Computed values

Q: What does DFT-PBE give for ordered InGa$_{0.5}$Al$_{0.5}$O$_3$ (P$\bar{6}$m2) (remark: without LO-TO splitting)?
A: The top zone-centre optical mode is 694 cm^-1.

Q: What does DFT-PBE give for TaNbO$_5$ (Pm) (-1.5% strain applied along the [001] axis)?
A: The V/N is 14.0 Å3/atom.

Q: What does DFT-PBE give for ordered CaCl$_{0.4}$Br$_{1.6}$ (P4/n)?
A: The V/N is 28.6 Å3/atom.

Q: What does MACE-MPA-0 (machine-learned potential) give for YScN$_2$ (P4/mmm)?
A: The lowest zone-centre optic mode frequency (negative when imaginary) is -81.63 cm^-1.

Task: estimate the PET-MAD-S 1.6 (machine-learned potential) result for Na$_2$InClBr$_2$ (P3m1).
Answer: ΔE$_f$ -1.57 eV per atom

Q: What does PBE+D3 give for B8 MgTe (P = 3 GPa)?
A: The computed smallest valence-to-conduction band gap at the same k-point is 2.349 eV.
Experimentally, MgTe (F-43m) at ambient pressure has a band gap of 3.5 eV (quoted in the Experimental column of Table 1).

Task: estimate the DFT-PBEsol result for Ge$_3$SiC (R3m) (-2% strain applied along the [0001] axis).
Answer: strain energy 4.905 meV per atom and longitudinal stress in uniaxial tension (+) or compression (−) -4.351 GPa

Task: estimate the DFT-PBE result for SnGe (Pmma) (+2.25% shear strain between [100] and [010]).
Answer: computed energy band gap 0.00 eV

Q: What does DFT-HSE06 give for Y$_2$Ge$_2$O$_5$ (P$\bar{3}$m1)?
A: The computed smallest valence-to-conduction band gap at the same k-point is 1.651 eV.

Q: What does DFT-r2SCAN give for wurtzite GaN (P63mc) (on the lattice of AlN) (remark: without LO-TO splitting)?
A: The top zone-centre optical mode is 782 cm^-1.
Experiment gives unstrained GaN (P63mc) a highest zone-centre phonon of 692 cm⁻¹ (300 K, inelastic x-ray scattering).

Task: estimate the PBEsol+D3(BJ) result for InBPSb (R3m).
Answer: m$_e$* 0.30 m_0

Task: estimate the PW91 result for PtNi$_3$Al$_4$ (R3).
Answer: V/N 13.1 Å3/atom

Task: estimate the DFT-PBE result for Ba$_2$BiNbO$_6$ (P4/mmm).
Answer: ΔE$_f$ -2.31 eV per atom

Q: What does DFT-PBE give for Ca$_2$FeI$_6$ (Fm$\bar{3}$m) (remark: doubtful: it includes the strain energy of another functional's geometry)?
A: The ΔE$_f$ is -0.80 eV per atom.

Task: estimate the DFT-PBEsol result for Ag3AsO4 (P-43n).
Answer: lowest zone-centre optic mode frequency (negative when imaginary) -35.64 cm^-1

Task: estimate the DFT (LDA) result for MoCo2Al (Fm-3m) (-1.5% uniaxial strain along [001]).
Answer: computed energy band gap 0.00 eV

Q: What does r²SCAN+SOC give for Ga$_7$AsSb$_6$ (R3m) (remark: doubtful: it includes the strain energy of another functional's geometry)?
A: The ΔE$_f$ is -0.25 eV per atom.

Q: What does GLLB-SC give for ordered Ge$_{0.25}$Si$_{0.75}$ (P2/m)?
A: The harmonic mean of the directional hole effective masses is 0.224 m_0.

Q: What does MACE-MPA-0 (machine-learned potential) give for ordered Co$_2$Si$_{0.75}$Ge$_{0.25}$ (Pm) (+1.5% isotropic strain within the (001) plane)?
A: The strain energy is 4.933 meV per atom and the direction-averaged in-plane stress σ$_{ip}$ (positive for tension) is 4.673 GPa.

Q: What does DFT (LDA) give for MoRuSi (F$\bar{4}$3m)?
A: The ΔE$_f$ is -0.24 eV per atom.

Task: estimate the DFT (LDA) result for tetradymite-type Sb$_2$SeTe$_2$ (R$\bar{3}$m) (+1% isotropic strain within the (0001) plane).
Answer: strain energy 1.398 meV per atom and direction-averaged in-plane stress σ$_{ip}$ (positive for tension) 0.780 GPa

Task: estimate the DFT-r2SCAN result for ordered Mg$_{0.5}$Zn$_{0.5}$GeO$_2$ (Pm) (Pm-type order, 58% pairs of dissimilar atoms).
Answer: E − E(Pm order, 50% unlike pairs) -67.86 meV per atom

Q: What does DFT-PBEsol give for La3AgSiS7 (P63)?
A: The computed energy band gap is 1.80 eV.

Task: estimate the DFT-PBE result for ordered HgS$_{0.25}$Se$_{0.25}$Te$_{0.5}$ (P3m1).
Answer: ΔE$_f$ -0.13 eV per atom